* α-MnS (Fm-3m): PBEsol (remark: not the ground state) density of electronic states g(E) within roughly 0.2 eV on either side of the Fermi level 0.614 states/eV per atom, mean carrier speed at the Fermi energy 5.850 10⁵ m/s, spin polarisation of the electronic states near the Fermi level -20.70 %, max. atomic spin moment m$_s$ 3.765 μB [experimental value: ordered moment 5 μB (α, for Mn, low temperature, neutron diffraction)]
* tetragonal Co3 Fe4 Ni1 (P4/mmm): MACE-MPA-0 (machine-learned potential) E$_{form}$ -0.02 eV atom⁻¹
* monoclinic Ge3 O8 Si1 (P2/m): PW91 harmonic average of the effective mass of holes over crystal directions 1.358 m_0
* B2 CoGa: PBEsol (remark: without LO-TO splitting) ω$_{max}$(Γ) 244 cm-1
* tetragonal Au2 Li1 N1 (P4/mmm): PBEsol E$_{form}$ 0.24 eV atom⁻¹
* Ba2AlTaO6 (Fm-3m): PBE CBM effective mass 0.90 m_0
* zinc-blende germanium carbide (F$\bar{4}$3m), (001) plane strained biaxially by -2%: r2SCAN calculated band gap 1.70 eV
* tetragonal F4 Fe1 K1 Na1 (I4mm), [001] axis strained uniaxially by +2%: PBEsol length of lattice vector a 4.109 Å, unit-cell edge length c 12.34 Å, crystallographic density D$_x$ 3.091 g/cm^3, average nearest-neighbour interatomic distance 2.140 Å, shortest K–neighbor distance in the first coordination shell 2.467 Å, maximum first-shell K–neighbour separation r$_{max}$ 2.919 Å
* Cu2CoAl (P3m1): PBEsol (remark: doubtful) max. atomic spin moment m$_s$ 1.031 μB
* Bi3AlO6 (R3): MACE-MPA-0 (machine-learned potential) elastic constant C$_{11}$ 125.1 GPa, elastic constant C$_{12}$ 109.4 GPa, elastic constant C$_{13}$ 43.84 GPa, elastic constant C$_{33}$ 92.40 GPa, elastic constant C$_{44}$ 13.90 GPa
* MgGeO3 (P4mm): GW (G₀W₀@PBEsol) calculated E$_g$ (direct) 4.377 eV [experimental value: MgGeO3 (Pbca): optical gap 5.68 eV (polycrystal, 295 K, diffuse reflectance)]
* trigonal Ca1 P2 Zn2 (P$\bar{3}$m1), (11$\bar{2}$0) plane strained biaxially by -1.5%: PET-OMAD-S+D3(BJ) (machine-learned potential) mean atomic volume 17.3 A^3/atom [experimental value: unstrained Ca1 P2 Zn2 (P-3m1): volume 19.31 Å³/atom (diffraction)]
* monoclinic Cr1 Na1 S4 Te1 (P2/m), [010] axis strained uniaxially by -1.5%: PBE maximum first-shell S–neighbour separation r$_{max}$ 2.966 Å, mean strain normal to the load axis 0.342 %
* antifluorite sodium oxide, uniaxial ε_[111] = +2.4%, ε$_⊥$ = 0: PET-OMat-S+D3(BJ) (machine-learned potential) ΔE vs. the undeformed cell 1.985 meV per atom, uniaxial stress (tension positive) 1.905 GPa
* tin diselenide, free-standing 2D crystal, +2.4% in-plane biaxial strain: r2SCAN ΔE vs. the undeformed cell 11.44 meV per atom, avg. in-plane σ$_{2D}$ (tension > 0) 1.822 N/m
* tetragonal Cu2 Hg1 Te4 Ti1 (I$\bar{4}$2m): PET-MAD-S 1.6 (machine-learned potential) elastic constant C$_{44}$ 17.05 GPa, ν$_H$ 0.387, aggregate compressional wave velocity V$_P$ 3.291 km s⁻¹, transverse sound velocity v$_t$ of the polycrystalline aggregate 1.413 km s⁻¹, θ$_D$^el 154.7 K